Task: estimate the PET-MAD-S 1.6 (machine-learned potential) result for Cd2Zn3S3Se2 (space group R3m) (remark: without LO-TO splitting).
Answer: maximum zone-center phonon frequency (no LO-TO splitting) 320 1/cm

Q: What does HSE12s give for Zn5S3SeTe (space group R3m) (-1.5% biaxial strain in the (10-10) plane)?
A: The calculated E_gap is 1.24 eV.

Task: estimate the TM result for Ga2AlIn2Sb5 (space group R3m) (remark: doubtful: the cell isn't fully relaxed).
Answer: formation enthalpy -0.03 eV/atom

Task: estimate the DD-PBE0 result for Mg2Se3O (space group P21) (on the lattice of Mg2S3O).
Answer: calculated E_gap 1.67 eV

Q: What does DFT-r2SCAN give for LaTiC (space group Pmmn)?
A: The calculated E_gap is 0.00 eV.

Q: What does SevenNet-0 (machine-learned potential) give for Ba2CaB2O6 (space group C2/m)?
A: The formation enthalpy is -2.90 eV/atom.

In experiments on Ti2InC (P63/mmc), the density is 6.2 g/cm³ (theoretical density from lattice parameters).
Task: estimate the DFT-r2SCAN result for Ti2InC (space group R3m).
Answer: crystal density 6.146 g/cm3, avg. NN distance rNN 2.346 Å, a 3.126 Å, lattice constant c 21.32 Å and mean In-site bond distance (CN = 13) 3.119 Å

Q: What does DFT (LDA) give for CsRbV2N4 (space group F-43m) (-2% uniaxial strain along [110])?
A: The E(ε) − E(0) is 2.482 meV atom⁻¹ and the applied uniaxial stress (σ > 0 for tension) is -2.289 GPa.

Q: What does DFT-PBEsol give for Mg2Ga3AlO8 (space group R3m) (-0.75% biaxial strain in the (0001) plane)?
A: The V/N is 10.0 Å³/atom.

Task: estimate the DFT-PBEsol result for NaLaSeS (space group C2/m) (remark: doubtful).
Answer: electron band mass 0.60 m₀

Task: estimate the PET-OMAD-S (machine-learned potential) result for Sc2ZrN (space group Immm).
Answer: Hill shear modulus 41.97 GPa, polycrystalline Young's modulus (Hill) 109.8 GPa, Hill-averaged Poisson ratio 0.308, vL (polycrystal) 5.729 km/s, speed of sound (shear waves, polycrystal) 3.020 km/s and Debye temperature ΘD from the average sound velocity 386.4 K

Task: estimate the DFT-r2SCAN result for AgMnO2 (space group C2/m) (-1% biaxial strain in the (100) plane) (remark: not the ground state).
Answer: a 5.600 Å, b lattice parameter 2.867 Å, lattice constant c 6.280 Å, crystal density 6.509 g/cm3, avg. NN distance rNN 1.965 Å and shortest O–neighbor distance in the first coordination shell 1.924 Å

In experiments on unstrained NiSi (Pnma), the volume is 12.15 Å³/atom (diffraction).
Q: What does BEEF-vdW give for B31 NiSi (+4.5% biaxial strain in the (001) plane)?
A: The V/N is 12.8 Å³/atom.

Q: What does GAM give for CrB-type ScSi (-3% uniaxial strain along [010])?
A: The lowest optical-branch frequency at the BZ center (negative for an imaginary mode) is 232.2 1/cm.

Task: estimate the TM result for Ag2Cu (space group I4/mmm).
Answer: V/N 15.0 Å³/atom

Task: estimate the PET-OMat-S (machine-learned potential) result for Ni2As (space group P4/nmm).
Answer: V/N 12.7 Å³/atom

Experiment gives unstrained AlSb (F-43m) a smallest direct gap of 2.15 eV.
Task: estimate the N12-SX result for cubic AlSb (+0.8% biaxial strain in the (110) plane).
Answer: calculated smallest valence-to-conduction band gap at the same k-point 2.250 eV

Q: What does r2SCAN+D3(BJ) give for CuF3 (space group C2/m) (-2.4% biaxial strain in the (001) plane, other dimensions held)?
A: The calculated E_gap is 1.72 eV.

Q: What does PET-MAD-S 1.6 (machine-learned potential) give for ZrPtGa (space group P6_3/mmc)?
A: The V/N is 17.2 Å³/atom.

Task: estimate the LDA (VWN) result for W4Ru (space group I4/mmm).
Answer: density of states within about 0.2 eV of the Fermi energy 1.139 states/eV per atom

Task: estimate the DFT-r2SCAN result for Cs2NaInH6 (space group Fm-3m) (at 4.5 GPa).
Answer: a 8.450 Å, crystal density 4.510 g/cm3, avg. NN distance rNN 2.183 Å, shortest In–neighbor distance in the first coordination shell 1.937 Å, first-shell In bond distance (max.) 1.937 Å and relative volume change -13.07 %

Q: What does DFT (LDA) give for CaAu3SnGe (space group P-6m2) (remark: doubtful: it includes the strain energy of another functional's geometry)?
A: The formation enthalpy is -0.30 eV/atom.

Task: estimate the DFT-PBEsol result for Hf4N2AsTe (space group P-6m2).
Answer: ρ(300 K) 30.1 μΩ-cm

Task: estimate the DFT-HSE06 result for CaVO3 (space group R-3c) (remark: doubtful: a missing or small moment may come from starting with too little spin, or none).
Answer: density of states within about 0.2 eV of the Fermi energy 0.276 states/eV per atom